Computed values

Compound; Symmetry; Case; Method; Remark; Result; experiment
K3NaAg2SbBi; P1; -; DFT (PBEsol); -; "hole effective mass m_h* harmonically averaged over directions 0.971 m₀; ΔE relative to the Pm ordered structure (48% unlike pairs) 1.265 meV/atom"; -
PbS; Pm3̄m; -; r2SCAN meta-GGA; -; "D(E) averaged from about 0.2 eV below to about 0.2 eV above E_F 0.223 states/eV per atom; ⟨v_F⟩ 3.745 10⁵ m/s"; -
C24H16S2; P21/c; -; HSE06+D3; -; average volume per atom 9.9 Å^3/atom; volume 10.14 Å³/atom (293 K, diffraction)
Ti₃VRu₂Si₄; Amm2; under uniaxial strain of -1.5% in the [010] direction; MACE-MPA-0 (machine-learned potential); doubtful: it relaxed to a cell whose proportions differ from the given one's by over 8%; average volume per atom 14.2 Å^3/atom; -
BaTa₇O₉; P4/mmm; -; DFT (PBEsol); -; bulk modulus 236 GPa; -
Ba₂CuP₂; Cmc2₁; -; HSE06 hybrid DFT; doubtful: the run may have ended in a false, metastable or unconverged electronic or spin state; D(E) averaged from about 0.2 eV below to about 0.2 eV above E_F 0.410 states/eV per atom; -
CoCuAl; Imma; -; DFT-LDA; doubtful: it includes the strain energy of another functional's geometry; formation energy per atom 0.04 eV per atom; -
CdTe; P6422; -; DFT (PBEsol); doubtful: the gap is so narrow that the bands may be crossed or inverted; calculated E_g^dir 0.155 eV; CdTe (zincblende, F-43m): band gap 1.43 eV (298 K)